Computed values

crystal & symmetry & system & method & remark & result & experiment \\
\hline
Ba$_{2}$CaO$_{3}$ & C2/c, monoclinic & - & MACE-MPA-0 (machine-learned potential) & - & formation enthalpy -2.65 eV/atom & - \\
Sn$_{2}$Si$_{3}$Ge$_{5}$ & R3m, rhombohedral & - & PET-OMAD-S (machine-learned potential) & without LO-TO splitting & highest Γ-point phonon frequency 378 1/cm & - \\
chalcopyrite CuGaSe2 & I-42d & - & r2SCAN & - & calculated energy gap 0.56 eV & band gap = 1.67 eV (chalcopyrite) \\
InAu2Bi & Pmmn & - & HSE06 & - & calculated energy gap 0.00 eV & - \\
InAu$_{2}$AsS$_{4}$ & P1, triclinic & same cell size and shape as InAu$_{2}$AsSe$_{4}$ & PBEsol & - & calculated lowest direct bandgap 1.413 eV & - \\
Ag2In2Se3Te & C2 & - & PET-OMAD-S+D3(BJ) (machine-learned potential) & - & lowest optical phonon frequency at Γ (imaginary shown as negative) 17.46 1/cm & - \\
BaMg$_{2}$P$_{2}$ & P$\bar{3}$m1, trigonal & - & HSE06 & - & calculated energy gap 1.79 eV & - \\
Ti$_{4}$N$_{3}$ & Cmmm, orthorhombic & uniaxial strain ∥ [010]: -2.25% & HSE06 & - & volume 10.5 Å^3/atom & - \\
2H-silicon carbide & P6$_{3}$mc, hexagonal & - & rev-vdW-DF2 & - & volume 10.5 Å^3/atom & volume = 10.34 Å³/atom (diffraction) \\
CdBi2SiN4 & I-42m & at 10 GPa & LDA & - & volume 14.8 Å^3/atom & - \\
CrAl5 & P6322 & - & PBEsol & without LO-TO splitting & highest Γ-point phonon frequency 438 1/cm & - \\
HfV3P2 & I4mm & +1.5% biaxial strain in the (110) plane, other dimensions held & HISS & - & calculated energy gap 0.00 eV & - \\
Mg2CdZnSe4 & P-4m2 & +1% biaxial strain in the (110) plane & r2SCAN & - & ε(0) 8.2 & - \\
Ge$_{3}$Sn & P3m1, trigonal & - & r2SCAN & - & volume 25.8 Å^3/atom & - \\
Co$_{4}$AsP$_{3}$SeS$_{3}$ & R3, rhombohedral & - & PBEsol & - & formation enthalpy -0.62 eV/atom & - \\
MgZnGe$_{2}$P$_{4}$ & I$\bar{4}$, tetragonal & - & PBEsol & doubtful & ε(0) 13.1 & - \\